DFT results

IrNi (space group P-3m1) was studied in GGA-PBEsol, where its ρ_calc equals 16.62 g/cm^3, its mean nearest-neighbour (NN) spacing equals 2.495 Å, its cell parameter a equals 2.662 Å, its unit cell dimension c equals 8.167 Å and its Ir-site bond length averaged over the 12 nearest neighbours equals 2.640 Å.
Within r²SCAN, rock-salt sodium bromide (space group Fm-3m) ([001] axis strained uniaxially by +1%) is found to have a ρ_calc of 3.253 g/cm^3, a mean nearest-neighbour (NN) spacing of 2.961 Å, a minimum first-shell coordination distance d_min of Na of 2.961 Å, a distance from sodium to the furthest atom in its first coordination sphere of 2.996 Å and an average lateral strain of -0.180 %. When unstrained NaBr (cubic, Fm-3m) is measured, the density is 3.203 g/cm³ (298 K).
NiAs-type NiBi (space group P63/mmc) was studied in GGA-PBEsol, where its ρ_calc equals 11.78 g/cm^3, its mean nearest-neighbour (NN) spacing equals 2.642 Å, its cell parameter a equals 4.107 Å, its unit cell dimension c equals 5.168 Å and its Bi-site bond length averaged over the 6 nearest neighbours equals 2.700 Å. When it is measured, a = 4.08 Å (NiAs type).
AlB2-type NbB2 (space group P6/mmm) was studied in GGA-PBEsol, where its ρ_calc equals 6.967 g/cm^3, its mean nearest-neighbour (NN) spacing equals 2.001 Å, its cell parameter a equals 3.094 Å, its unit cell dimension c equals 3.292 Å and its Nb-site bond length averaged over the 12 nearest neighbours equals 2.429 Å. Experiment gives NbB2 (P6/mmm) a density of 6.97 g/cm³ (hexagonal) and a = 3.089, c = 3.303 Å (AlB2 type (C32), ideal composition, X-ray diffraction).
Within GGA-PBEsol, AlB2-type ZrB2 (space group P6/mmm) is found to have a ρ_calc of 6.199 g/cm^3, a mean nearest-neighbour (NN) spacing of 2.057 Å, a cell parameter a of 3.155 Å, a unit cell dimension c of 3.507 Å and a Zr-site bond length averaged over the 12 nearest neighbours of 2.528 Å. When it is measured, the density is 6.09 g/cm³ (X-ray density) and a = 3.169, c = 3.53 Å.
Ga2Cu (space group P-3m1) was studied in r²SCAN, where its ρ_calc equals 7.539 g/cm^3, its mean nearest-neighbour (NN) spacing equals 2.544 Å, its cell parameter a equals 2.937 Å, its unit cell dimension c equals 5.985 Å and its Ga-site bond length averaged over the 12 nearest neighbours equals 2.797 Å.
Within GGA-PBEsol, zinc-blende aluminum monophosphide (space group F-43m) ((001)-plane biaxial strain: +2%) is found to have a ρ_calc of 2.309 g/cm^3, a mean nearest-neighbour (NN) spacing of 2.384 Å, a minimum first-shell coordination distance d_min of P of 2.384 Å, a distance from phosphorus to the furthest atom in its first coordination sphere of 2.384 Å and a strain perpendicular to the (001) plane of -2.132 %. Measurements on unstrained AlP (zincblende, F-43m) find a density of 2.38 g/cm³.
calcium metal (Ca) (space group Im-3m) was studied in GGA-PBEsol, where its ρ_calc equals 1.648 g/cm^3, its mean nearest-neighbour (NN) spacing equals 3.743 Å, its cell parameter a equals 4.323 Å and its d_min(Ca–any atom) equals 3.743 Å. In experiments on it, the density is 1.52 g/cm³ (bcc, 753 K) and a = 4.48 Å (γ, bcc).
Within r²SCAN, HfPt2Sn (space group Fm-3m) is found to have a ρ_calc of 15.86 g/cm^3, a mean nearest-neighbour (NN) spacing of 2.859 Å, a cell parameter a of 6.602 Å and a Pt-site bond length averaged over the 8 nearest neighbours of 2.859 Å.
WMoN2 (space group P-6m2) was studied in r²SCAN, where its ρ_calc equals 12.77 g/cm^3, its mean nearest-neighbour (NN) spacing equals 2.166 Å, its cell parameter a equals 2.842 Å, its unit cell dimension c equals 11.45 Å and its W-site bond length averaged over the 6 nearest neighbours equals 2.174 Å.
rock-salt baria (space group Fm-3m) was studied in GGA-PBEsol, where its ρ_calc equals 6.158 g/cm^3, its mean nearest-neighbour (NN) spacing equals 2.745 Å, its cell parameter a equals 5.489 Å and its O-site bond length averaged over the 6 nearest neighbours equals 2.745 Å. As measured, it has a density of 5.992 g/cm³ and a = 5.539 Å (NaCl type, 298 K).
ScPt2 (space group Fd-3m) was studied in GGA-PBEsol, where its ρ_calc equals 14.12 g/cm^3, its mean nearest-neighbour (NN) spacing equals 2.776 Å, its cell parameter a equals 7.425 Å and its Pt-site bond length averaged over the 6 nearest neighbours equals 2.625 Å.
PbSi3O8 (space group Immm) was studied in r²SCAN, where its ρ_calc equals 6.242 g/cm^3, its mean nearest-neighbour (NN) spacing equals 1.811 Å, its cell parameter a equals 5.751 Å, its unit cell dimension b equals 6.074 Å, its unit cell dimension c equals 6.388 Å and its average distance from Pb to its 6 nearest neighbors equals 2.070 Å.
Within GGA-PBEsol, NaLi2Co3O6 (space group C2/m) is found to have a ρ_calc of 5.084 g/cm^3, a mean nearest-neighbour (NN) spacing of 1.955 Å, a cell parameter a of 4.933 Å, a unit cell dimension b of 8.538 Å, a unit cell dimension c of 5.079 Å and a cell angle beta (conventional cell) of 109.0 deg.
Within GGA-PBEsol, Mg3CdAg4 (space group Im-3m) is found to have a ρ_calc of 7.198 g/cm^3, a mean nearest-neighbour (NN) spacing of 2.848 Å, a cell parameter a of 6.578 Å, an average distance from Mg to its 8 nearest neighbors of 2.848 Å and an average distance from Cd to its 8 nearest neighbors of 2.848 Å.
CdHg3S4 (space group P-43m) was studied in GGA-PBEsol, where its ρ_calc equals 6.897 g/cm^3, its mean nearest-neighbour (NN) spacing equals 2.537 Å, its cell parameter a equals 5.875 Å, its average distance from Hg to its 4 nearest neighbors equals 2.549 Å and its average distance from Cd to its 4 nearest neighbors equals 2.530 Å.
boron nitride (BN) (space group F-43m) ((001)-plane biaxial strain: -2%) was studied in GGA-PBEsol, where its ρ_calc equals 3.624 g/cm^3, its mean nearest-neighbour (NN) spacing equals 1.546 Å, its minimum first-shell coordination distance d_min of B equals 1.546 Å, its distance from boron to the furthest atom in its first coordination sphere equals 1.546 Å and its strain perpendicular to the (001) plane equals 0.911 %. When unstrained BN (cubic, zincblende, F-43m) is measured, the density is 3.48 g/cm³ (theoretical density).
Pd3Rh (space group Pm-3m) was studied in GGA-PBEsol, where its ρ_calc equals 12.24 g/cm^3, its mean nearest-neighbour (NN) spacing equals 2.726 Å, its cell parameter a equals 3.855 Å, its average distance from Pd to its 12 nearest neighbors equals 2.726 Å and its average distance from Rh to its 12 nearest neighbors equals 2.726 Å.
NaLiO (space group F-43m) was studied in GGA-PBEsol, where its ρ_calc equals 2.212 g/cm^3, its mean nearest-neighbour (NN) spacing equals 2.237 Å, its average distance from Li to its 4 nearest neighbors equals 2.237 Å and its average distance from Na to its 4 nearest neighbors equals 2.237 Å.
zinc-blende gallium monoarsenide (space group F-43m) ([001] axis strained uniaxially by +1.5%) was studied in GGA-PBEsol, where its ρ_calc equals 5.187 g/cm^3, its mean nearest-neighbour (NN) spacing equals 2.468 Å, its minimum first-shell coordination distance d_min of As equals 2.468 Å, its distance from arsenic to the furthest atom in its first coordination sphere equals 2.468 Å and its average lateral strain equals -0.466 %. As measured, unstrained GaAs (cubic, F-43m) has a density of 5.31 g/cm³ (298 K).
BeCd3Te4 (space group P-43m) was studied in GGA-PBEsol, where its ρ_calc equals 5.778 g/cm^3, its mean nearest-neighbour (NN) spacing equals 2.596 Å, its cell parameter a equals 6.268 Å, its average distance from Cd to its 4 nearest neighbors equals 2.804 Å and its average distance from Be to its 4 nearest neighbors equals 2.471 Å.
strontium (Sr) (space group Im-3m) was studied in GGA-PBEsol, where its ρ_calc equals 2.840 g/cm^3, its mean nearest-neighbour (NN) spacing equals 4.052 Å, its cell parameter a equals 4.679 Å and its Sr-site bond length averaged over the 8 nearest neighbours equals 4.052 Å. In the lab, it shows a density of 2.52 g/cm³ (γ, bcc, high-temperature phase, actual measurement temperature unclear) and a = 4.85 Å (γ, cI2).
elpasolite K2NaInF6 was studied in GGA-PBEsol, where its ρ_calc equals 3.472 g/cm^3, its mean nearest-neighbour (NN) spacing equals 2.280 Å, its cell parameter a equals 8.579 Å and its In-site bond length averaged over the 6 nearest neighbours equals 2.074 Å.
InGaN2 (space group R-3m) was studied in GGA-PBEsol, where its ρ_calc equals 8.031 g/cm^3, its mean nearest-neighbour (NN) spacing equals 2.189 Å, its cell parameter a equals 3.138 Å, its unit cell dimension c equals 15.46 Å and its In-site bond length averaged over the 6 nearest neighbours equals 2.298 Å.
Within GGA-PBEsol, CaAl2Si2-type BaCd2As2 is found to have a ρ_calc of 6.363 g/cm^3, a mean nearest-neighbour (NN) spacing of 2.838 Å, a cell parameter a of 4.503 Å, a unit cell dimension c of 7.608 Å and an As-site bond length averaged over the 4 nearest neighbours of 2.749 Å. Experimentally, it has a = 4.513, c = 7.674 Å.
Within GGA-PBEsol, MgNi2Sb (space group Fm-3m) is found to have a ρ_calc of 7.720 g/cm^3, a mean nearest-neighbour (NN) spacing of 2.640 Å, a cell parameter a of 6.097 Å and a Sb-site bond length averaged over the 8 nearest neighbours of 2.640 Å. As measured, it has a = 6.05 Å (L2_1).
In2AlP2As (space group P3m1) was studied in GGA-PBEsol, where its ρ_calc equals 4.450 g/cm^3, its mean nearest-neighbour (NN) spacing equals 2.465 Å, its cell parameter a equals 4.109 Å, its unit cell dimension c equals 10.04 Å and its In-site bond length averaged over the 4 nearest neighbours equals 2.543 Å.
Within GGA-PBEsol, rutile tin(IV) oxide (space group P4_2/mnm) (relaxed from the Pnnm structure) is found to have a ρ_calc of 6.846 g/cm^3, a mean nearest-neighbour (NN) spacing of 2.066 Å, a cell parameter a of 4.770 Å, a unit cell dimension c of 3.213 Å and a d_min(Sn–any atom) of 2.066 Å. As measured, it has a density of 6.99 g/cm³ and a = 4.72, c = 3.16 Å (rutile type).
B2 PdCu (space group Pm-3m) (-1.5% biaxial strain in the (110) plane) was studied in GGA-PBEsol, where its ρ_calc equals 11.06 g/cm^3, its mean nearest-neighbour (NN) spacing equals 2.526 Å, its minimum first-shell coordination distance d_min of Cu equals 2.526 Å, its distance from copper to the furthest atom in its first coordination sphere equals 2.574 Å and its strain perpendicular to the (110) plane equals 1.274 %.
Within GGA-PBEsol, AgCuGa (space group P3m1) is found to have a ρ_calc of 9.080 g/cm^3, a mean nearest-neighbour (NN) spacing of 2.598 Å, a cell parameter a of 2.818 Å, a unit cell dimension c of 6.411 Å and a Ga-site bond length averaged over the 12 nearest neighbours of 2.749 Å.
Within GGA-PBEsol, HfNbSi2 (space group R-3m) is found to have a ρ_calc of 7.772 g/cm^3, a mean nearest-neighbour (NN) spacing of 2.579 Å, a cell parameter a of 3.640 Å, a unit cell dimension c of 18.30 Å and a Si-site bond length averaged over the 6 nearest neighbours of 2.597 Å.
Within GGA-PBEsol, CaNi2P2 (space group I4/mmm) is found to have a ρ_calc of 5.269 g/cm^3, a mean nearest-neighbour (NN) spacing of 2.399 Å, a cell parameter a of 3.865 Å, a unit cell dimension c of 9.258 Å and a Ca-site bond length averaged over the 16 nearest neighbours of 2.990 Å. When CaNi2P2 (I4/mmm) is measured, a = 3.916, c = 9.363 Å.